First-principles data

Task: estimate the DFT (PBEsol) result for LaCeTiAlO6 (space group #146).
Answer: volume 11.3 Å³ per atom

Q: What does PET-OMAD-S (machine-learned potential) give for NbHf5C6 (space group P-3m1)?
A: The volume is 12.0 Å³ per atom.

Task: estimate the r2SCAN meta-GGA result for MoCu2 (space group #191).
Answer: volume 12.8 Å³ per atom

Q: What does r²SCAN+D3(BJ) give for 3R-MoS2 (space group #160) (-1.5% uniaxial strain along [11-20])?
A: The volume is 17.7 Å³ per atom.
When unstrained MoS2 (R3m) is measured, the volume is 17.73 Å³/atom (diffraction).

Q: What does optB88-vdW give for Sr2PdPtSn6 (space group #38)?
A: The volume is 27.8 Å³ per atom.

Task: estimate the r2SCAN meta-GGA result for Pb3Sn2S4Se (space group #160) (+0.8% biaxial strain in the (0001) plane).
Answer: volume 26.5 Å³ per atom

Task: estimate the SCAN0 result for Sc2InAl3N6 (space group P-3m1).
Answer: volume 9.9 Å³ per atom

Task: estimate the DFT (PBEsol) result for AuInPd2 (space group #25).
Answer: volume 16.5 Å³ per atom

Q: What does PET-OMat-S (machine-learned potential) give for In5N4P (space group #160)?
A: The volume is 17.9 Å³ per atom.

Task: estimate the r2SCAN meta-GGA result for ordered Rb0.5Li0.5I (space group #63).
Answer: volume 40.2 Å³ per atom

Task: estimate the MACE-MPA-0 (machine-learned potential) result for KNaCu2Te2 (space group #164).
Answer: volume 27.4 Å³ per atom

Task: estimate the r2SCAN meta-GGA result for CuAgHgSnS4 (space group I-4) (+2.25% biaxial strain in the (001) plane).
Answer: volume 23.2 Å³ per atom

Task: estimate the r2SCAN meta-GGA result for Ca2Ta2O7 (space group #12).
Answer: volume 16.0 Å³ per atom
As measured, Ca2Ta2O7 (Fd-3m) has a volume of 12.67 Å³/atom (diffraction).

Task: estimate the HSE12 result for ε-TiO (+3% biaxial strain in the (0001) plane).
Answer: volume 10.5 Å³ per atom
As measured, unstrained TiO (Fm-3m) has a volume of 9.89 Å³/atom (diffraction).

Q: What does DFT (PBEsol) give for ordered Sn0.0625Ge0.75Si0.1875 (space group #156) (-1.5% biaxial strain in the (0001) plane)?
A: The volume is 22.4 Å³ per atom.

Q: What does HSE06 hybrid DFT give for BeAg2GeTe4 (space group I-42m)?
A: The volume is 28.8 Å³ per atom.

Task: estimate the DFT (PBEsol) result for HfZr2NbN4 (space group P3m1).
Answer: volume 11.3 Å³ per atom

Q: What does r2SCAN meta-GGA give for MgCuCd2Se4 (space group #121)?
A: The volume is 25.9 Å³ per atom.

Task: estimate the DFT (PBEsol) result for ordered Mg0.8Hg0.2Te (space group #160).
Answer: volume 33.6 Å³ per atom

Task: estimate the PET-MAD-S 1.6 (machine-learned potential) result for Li4AgCl5 (space group #160) (+2% uniaxial strain along [1-100]).
Answer: volume 21.8 Å³ per atom

Task: estimate the DFT (PBEsol) result for Ba3MoO6 (space group #12) (-0.75% biaxial strain in the (001) plane).
Answer: volume 16.4 Å³ per atom

Q: What does r2SCAN meta-GGA give for ordered Mg0.8Zn0.2O (space group #139) (+1.2% biaxial strain in the (001) plane)?
A: The volume is 9.5 Å³ per atom.

Task: estimate the DFT (PBEsol) result for CaGaH5 (space group #4) (+3% biaxial strain in the (001) plane).
Answer: volume 10.5 Å³ per atom

Q: What does r2SCAN meta-GGA give for NaBiSeTe (space group #160)?
A: The volume is 29.8 Å³ per atom.